Computed values

Ga4InPAs4 in R3m | PBE0 | calculated direct band gap: 1.522 eV
AuHf4GeC2 in P-6m2, +1.5% biaxial strain parallel to (0001) | GGA-PBEsol | electronic density of states near the Fermi level (within about 0.2 eV): 0.447 states/eV per atom | strain energy Es: 6.928 meV atom⁻¹ | half-trace of the in-plane stress tensor (compression negative): 4.572 GPa
VCo2Si3 in R3m, +0.5% uniaxial strain along [0001] | SevenNet-0 (machine-learned potential) | cell volume per atom: 13.3 Å³/atom
Nb2FeCa3O9 in P-3m1 | optB86b-vdW | magnetic moment: 0.13 μ_B/atom
La2SbSe in Imma | r²SCAN | density: 6.227 g/cm^3 | mean nearest-neighbour distance: 3.150 Å | cell parameter a: 8.982 Å | b: 12.69 Å | lattice constant c: 8.957 Å
COS in R3m, pressure: 3 GPa | r²SCAN+rVV10 | calculated band gap Eg: 4.52 eV
Al2Co4MoTa in P4/mmm, +1.5% biaxial strain parallel to (001) | r²SCAN | calculated band gap Eg: 0.00 eV
RhLi2Na2O4 in C2/m | GGA-PBEsol | average distance from the Na site to its 8 nearest neighbors: 2.558 Å
AlGaZn2 in C2/m, -2.4% biaxial strain parallel to (001) | GGA-PBEsol | half-trace of the in-plane stress tensor (compression negative): -4.519 GPa
Hf6CN2 in P-31m, -0.5% biaxial strain in the (10-10) plane | HSE | cell volume per atom: 15.8 Å³/atom
Au7PtZr in Imm2 | EAM (force field) | cell volume per atom: 17.7 Å³/atom
L12-ordered PtFe3 | r²SCAN+SOC | electronic density of states near the Fermi level (within about 0.2 eV): 0.964 states/eV per atom | maximum atom-resolved spin moment: 3.053 μB | maximum absolute site-resolved orbital moment m_orb: 0.086 μB [experimental value: ordered moment 2.7 μB (for Fe)]
Cd4Zn2Se3Te3 in Cm | GGA-PBEsol | electron effective mass: 0.06 m₀
Co7Ni2 in P-31m | r²SCAN | cell parameter a: 4.278 Å | lattice constant c: 6.062 Å | density: 9.160 g/cm^3 | mean nearest-neighbour distance: 2.461 Å
Cu3N in Pm-3m | PET-OMat-S (machine-learned potential) | aggregate compressional wave velocity VP: 5.326 km/s | transverse sound velocity vt of the polycrystalline aggregate: 2.507 km/s | Debye temperature from elastic constants: 349.8 K
TaS2 in P4_2/mnm | HISS+SOC | electronic density of states near the Fermi level (within about 0.2 eV): 0.406 states/eV per atom
Y4SiGeTe2 in Cmmm | r²SCAN | cell parameter a: 8.550 Å | b: 12.00 Å | lattice constant c: 4.265 Å | density: 5.400 g/cm^3 | mean nearest-neighbour distance: 2.997 Å
LuY2Mg3N3O3 in C2/m | r²SCAN+D3(BJ) | heat of formation: -2.39 eV/atom
Ti3MoS4Se4 in P3m1 | rev-vdW-DF2 | electronic density of states near the Fermi level (within about 0.4 eV): 0.419 states/eV per atom
Rb2PdSSe in C2/m, C2/m order with 100% unlike pairs | PET-MAD-S 1.6 (machine-learned potential) | cell volume per atom: 27.8 Å³/atom
Hf2CrSi2 in C2/m | SOGGA (remark: doubtful: it includes the strain energy of another functional's geometry) | heat of formation: -0.74 eV/atom
ZrHgCuAgS4 in I-4 | r²SCAN | cell volume per atom: 22.9 Å³/atom
full-Heusler Fe2TiGe in Fm-3m | r²SCAN | cell parameter a: 5.738 Å | density: 8.162 g/cm^3 | mean nearest-neighbour distance: 2.485 Å
Ba2CoHgO4 in P2/m | r²SCAN | orientationally averaged effective hole mass (harmonic average): 1.453 m₀ | maximum atom-resolved spin moment: 2.494 μB